DFT results

CdHg<sub>2</sub>Zn<sub>2</sub>S<sub>5</sub> [R3m]; MS2; computed minimum direct band gap 0.557 eV
Al<sub>2</sub>S<sub>2</sub>Te [I4<sub>1</sub>md]; PET-OMAD-S (machine-learned potential); K<sub>0</sub> 30 GPa
TiTaZn<sub>4</sub> [P4/mmm], at the lattice parameters of TiVZn<sub>4</sub>; DFT (PBEsol); c-axis resistivity–mean free path product 20.46 10⁻¹⁶ Ω m²
Zn5In2S8 [I-4m2]; DFT (PBEsol); static refractive index n(0) averaged over directions 2.526
AgCoZnGa [F-43m]; HSE03; N(E) within ~0.2 eV of E<sub>F</sub> 0.206 states/eV per atom; electron spin polarization in an energy window around E<sub>F</sub> -10.95 %; maximum local spin moment 1.930 Bohr magnetons
manganese gallium sulfide [I-4]; DFT-LDA; formation energy per atom -0.77 eV/atom
Sc3In2Ga [P4/mmm]; DFT (PBEsol); N(E) within ~0.4 eV of E<sub>F</sub> 0.830 states/eV per atom; ω<sub>max</sub>(Γ) of the simulation cell 263.9 cm^-1
LuScAu<sub>2</sub>O<sub>6</sub> [P2/m], biaxially strained by +4.5% in the (100) plane; r2SCAN meta-GGA; distance from O to its farthest first-shell neighbor 2.211 Å; (100) out-of-plane strain -2.310 %
Ba<sub>4</sub>P<sub>2</sub>IBr [P2/m]; PET-MAD-S 1.6 (machine-learned potential); frequency of the lowest Γ-point optical mode (negative values denote imaginary frequencies) 43.32 cm^-1
Li2HgSiSe4 [I-42m]; r2SCAN meta-GGA; frequency of the lowest Γ-point optical mode (negative values denote imaginary frequencies) 41.65 cm^-1; mean phonon thermal conductivity κ<sub>ph</sub> at a temperature of 300 K 2.135 W/m·K; 300 K lattice thermal conductivity (LTC) transverse to the c axis 2.325 W/m·K; average κ<sub>L</sub> at 300 K (isotopically pure) 2.170 W/m·K
foordite (tin niobate), biaxially strained by -4.5% in the (001) plane; CHGNet 0.3.0 (machine-learned potential); atomic volume 13.2 Å3/atom; vs measured: unstrained SnNb2O6 (C2/c): volume = 12.87 Å³/atom (diffraction)
HfRhCo<sub>4</sub> [F-43m], at the lattice parameters of NbRhCo<sub>4</sub>; r2SCAN meta-GGA; N(E) within ~0.2 eV of E<sub>F</sub> 0.860 states/eV per atom; electron spin polarization in an energy window around E<sub>F</sub> -55.90 %; maximum local spin moment 1.801 Bohr magnetons
SnZrICl<sub>5</sub> [P1]; r2SCAN meta-GGA; K<sub>0</sub> 11 GPa
Hf<sub>2</sub>CrAuC [P4/mmm], under an applied pressure of 4 GPa; HSE06 hybrid DFT; computed bandgap energy 0.00 eV
Y2AlInI8 [P-1]; DFT-LDA (remark: without LO-TO splitting); highest-frequency Γ mode without LO–TO splitting 191 cm^-1
MgZnSSe [P-4m2], +1% biaxial strain in the (001) plane; DFT (PBEsol); strain energy 0.874 meV atom⁻¹; mean in-plane stress σ<sub>∥</sub> (positive = tensile) 0.616 GPa
K<sub>2</sub>ScH<sub>5</sub> [P4/mmm]; HSE06 hybrid DFT; computed minimum direct band gap 3.665 eV; hole effective mass m<sub>h</sub>* harmonically averaged over directions 2.498 m0
ScSbSe [I4/mmm]; r2SCAN meta-GGA (remark: doubtful: the k-mesh, or the interpolation on it, may be too coarse); N(E) within ~0.2 eV of E<sub>F</sub> 0.055 states/eV per atom
In<sub>5</sub>PAsSb<sub>3</sub> [Imm2]; r2SCAN meta-GGA (remark: without LO-TO splitting); highest-frequency Γ mode without LO–TO splitting 280 cm^-1
NbOI2 [C2]; HSE06+D3(BJ); formation energy per atom -1.60 eV/atom
KAu<sub>2</sub>PSe<sub>4</sub> [I222], under an applied pressure of 1.5 GPa; r2SCAN meta-GGA (remark: without LO-TO splitting); highest-frequency Γ mode without LO–TO splitting 421 cm^-1
Pd<sub>5</sub>Tl [Cmmm]; r2SCAN meta-GGA; formation energy per atom -0.17 eV/atom
PdCu5 [P-62m], on the lattice of PdZn5; HSE03; N(E) within ~0.2 eV of E<sub>F</sub> 0.276 states/eV per atom
CsYCdBr<sub>6</sub> [P312]; r2SCAN meta-GGA; frequency of the lowest Γ-point optical mode (negative values denote imaginary frequencies) 31.32 cm^-1; direction-averaged optical dielectric constant 2.823; static refractive index n(0) averaged over directions 1.680; linear birefringence (e-ray index minus o-ray index) -0.117
AgCd2InS4 [I-42m], -4.5% biaxial strain in the (001) plane; DFT (PBEsol) (remark: without LO-TO splitting); highest-frequency Γ mode without LO–TO splitting 319 cm^-1
Au<sub>2</sub>InSnBiSb [P-4m2]; r2SCAN meta-GGA; N(E) within ~0.4 eV of E<sub>F</sub> 0.417 states/eV per atom; ω<sub>max</sub>(Γ) of the simulation cell 140.0 cm^-1; alloy formation enthalpy from the P-4m2 parent compounds Au<sub>2</sub>InSn<sub>2</sub>Sb and Au<sub>2</sub>InBi<sub>2</sub>Sb -5.280 meV atom⁻¹
Zr<sub>2</sub>PdSb<sub>3</sub> [P-4m2], biaxially strained by +1.5% in the (001) plane; SCAN; N(E) within ~0.2 eV of E<sub>F</sub> 0.515 states/eV per atom; strain energy 5.178 meV atom⁻¹; mean in-plane stress σ<sub>∥</sub> (positive = tensile) 2.517 GPa
cadmium gallium sulfide [P-42m]; PET-MAD-S 1.6 (machine-learned potential); atomic volume 22.7 Å3/atom; vs measured: CdGa2S4 (I-4): volume = 22.37 Å³/atom (diffraction)
CdPbSnSe<sub>2</sub>Te [Imm2]; HSE06 hybrid DFT (remark: doubtful: the cell and its end members may not have kept one structure); alloy formation enthalpy from the Immm parent compounds Pb<sub>2</sub>SnSe<sub>2</sub>Te and Cd<sub>2</sub>SnSe<sub>2</sub>Te 5.317 meV atom⁻¹
La<sub>6</sub>Ge<sub>2</sub>Se<sub>3</sub>S [C2]; PET-OMAD-S (machine-learned potential); atomic volume 27.9 Å3/atom
Sn2As2STe4 [P-3m1], on the lattice of Sn2Sb2STe4; r2SCAN+rVV10; frequency of the lowest Γ-point optical mode (negative values denote imaginary frequencies) -82.27 cm^-1
GaAlTe<sub>2</sub> [P-6m2]; r2SCAN+D3(BJ) (remark: without LO-TO splitting); highest-frequency Γ mode without LO–TO splitting 441 cm^-1